tetragonal ZnSn<sub>2</sub>CdO<sub>4</sub> [P4mm]; PBE+D3(BJ); m<sub>e</sub>*: 0.46 mₑ
orthorhombic MnSiN<sub>2</sub> [Pna2<sub>1</sub>]; GGA-PBE; maximum distance from Mn to its first-shell neighbors: 2.112 angstrom
cubic AlGaW<sub>6</sub> [Pm-3]; LDA; DOS near E<sub>F</sub> (about ±0.2 eV): 0.404 states/eV per atom
orthorhombic Al<sub>3</sub>P<sub>2</sub>N [Cmc2<sub>1</sub>]; PET-OMAD-S (machine-learned potential); Θ<sub>D</sub> (elastic): 585.2 K
InAlO3 [R3], +2.25% biaxial strain in the (0001) plane, other dimensions held; LDA; computed E<sub>g</sub> (direct): 2.181 eV
hexagonal TiGe [P6<sub>3</sub>/mmc]; GGA-PBE (remark: without LO-TO splitting); maximum zone-center phonon frequency (no LO-TO splitting): 316 1/cm
cubic GaSrLi<sub>3</sub>Te<sub>4</sub> [P-43m]; SevenNet-0+D3(BJ) (machine-learned potential); longitudinal wave velocity of the polycrystalline aggregate: 3.046 km s⁻¹; speed of sound (shear waves, polycrystal): 1.562 km s⁻¹; Θ<sub>D</sub> (elastic): 166.2 K
rhombohedral AgLiF<sub>2</sub> [R-3m], -3% [1-100] uniaxial strain; GGA-PBE (remark: without LO-TO splitting); maximum zone-center phonon frequency (no LO-TO splitting): 460 1/cm
ZnTe [F-43m]; HSE06; computed bandgap: 1.74 eV [experiment: band gap = 2.26 eV (298 K)]
monoclinic RuPdSi<sub>2</sub> [P2<sub>1</sub>/m]; PET-OMat-S (machine-learned potential); average volume per atom: 14.3 Å³/atom
cubic CdCl<sub>2</sub> [Fm-3m]; PBE0@PBE; computed E<sub>g</sub> (direct): 4.487 eV [experiment: CdCl2 (R-3m): band gap = 6.4 eV (single crystal, near-normal-incidence reflectance)]
PbHg5Se6 [P3m1]; GGA-PBE; formation energy per atom: -0.22 eV per atom
TaSiC2 [P3m1], +2.25% biaxial strain in the (0001) plane, other dimensions held; MACE-MPA-0 (machine-learned potential); strain energy E<sub>s</sub>: 15.32 meV per atom; mean in-plane normal stress in the tension-positive convention: 8.397 GPa
monoclinic Ga<sub>3</sub>InP<sub>4</sub> [Cm]; HSE06@PBE; computed E<sub>g</sub> (direct): 2.018 eV
C15 Ni<sub>2</sub>La, (111)-plane biaxial strain: +1.5%; GGA-PBE; DOS near E<sub>F</sub> (about ±0.2 eV): 0.589 states/eV per atom; strain energy E<sub>s</sub>: 3.218 meV per atom; mean in-plane normal stress in the tension-positive convention: 2.013 GPa
FeSi-type RuSi [P213], +3% biaxial strain in the (001) plane, other dimensions held; GGA-PBEsol; strain energy E<sub>s</sub>: 32.77 meV per atom; mean in-plane normal stress in the tension-positive convention: 12.69 GPa